Benchmark for KC2N3 (P21/c)

Volume
- measured: 15.18 Å³/atom (diffraction)
- measured: 17.37 Å³/atom (diffraction)
- calculated, r2SCAN: 15.17 Å³/atom